Simulation summary

Zr3TaN (Pm-3m, cubic)
functional: r2SCAN
volume: 18.2 Å^3/atom

CsCo2P2 (I4/mmm), -0.8% uniaxial strain along [001]
functional: GAM
volume: 20.3 Å^3/atom

Hf3Pb (Pm-3m, cubic)
functional: PET-OMat-S (machine-learned potential)
volume: 22.4 Å^3/atom

CaBi2S4 (R-3m, rhombohedral)
functional: RS-DDH
computed energy gap: 1.81 eV

BaIr2Cu (R3m), -2.4% biaxial strain in the (0001) plane
functional: PET-OMat-S (machine-learned potential)
minimum optical phonon frequency ω_min at the Γ point (imaginary modes negative): 57.31 1/cm

Ti3Mo3RhCu (R3, rhombohedral)
functional: r2SCAN
formation energy from the elements: -0.20 eV atom⁻¹

ordered BaZnSi0.5Ge0.5 (P-6m2, hexagonal)
functional: LAK
computed energy gap: 0.00 eV

ordered Sc0.5In0.5N (P3m1, trigonal)
functional: WC
me*: 0.19 m0

SnSeS4 (P2/m, monoclinic), at 8 GPa
functional: HSE06
computed Eg (direct): 2.045 eV

HfTi4Mn (C2/m, monoclinic), -1.2% biaxial strain in the (001) plane
functional: r2SCAN
a-axis length: 9.478 Å
length of lattice vector b: 4.421 Å
c-axis lattice parameter: 5.529 Å
mass per unit volume: 7.188 g/cm^3
average nearest-neighbor distance: 2.535 Å
shortest Hf–neighbor distance in the first coordination shell: 2.765 Å

CdAsP (C2)
functional: PBEsol
minimum optical phonon frequency ω_min at the Γ point (imaginary modes negative): 55.27 1/cm
Tr(κL)/3 at 300 K: 3.568 W m⁻¹ K⁻¹
mean phonon thermal conductivity κph at 300 K, excluding phonon-isotope scattering: 3.603 W m⁻¹ K⁻¹

NbGeAs (I4mm, tetragonal)
functional: optB88-vdW
average DOS within approximately ±0.2 eV of the Fermi level: 0.482 states/eV per atom
average vF: 5.940 10⁵ m/s

La2NiPd3As4 (C222, orthorhombic)
functional: r2SCAN
formation energy from the elements: -0.96 eV atom⁻¹

1T-TiTe2 (P-3m1, trigonal), +1% uniaxial strain along [1-100]
functional: rVV10
volume: 28.1 Å^3/atom
measured: unstrained TiTe2 (P-3m1): volume 26.76 Å³/atom (diffraction)

In3GaNP2As (Pm, monoclinic)
functional: r2SCAN
average DOS within approximately ±0.4 eV of the Fermi level: 0.031 states/eV per atom
highest phonon frequency at q = 0 for the cell used in the calculation: 539.2 1/cm
ΔE_mix vs. Pmm2 In4NP2As and Pmm2 Ga4NP2As: 1.806 meV per atom

BaSr2Cu3O6 (C2/m, monoclinic)
functional: r2SCAN+D3(BJ)-ATM
volume: 13.7 Å^3/atom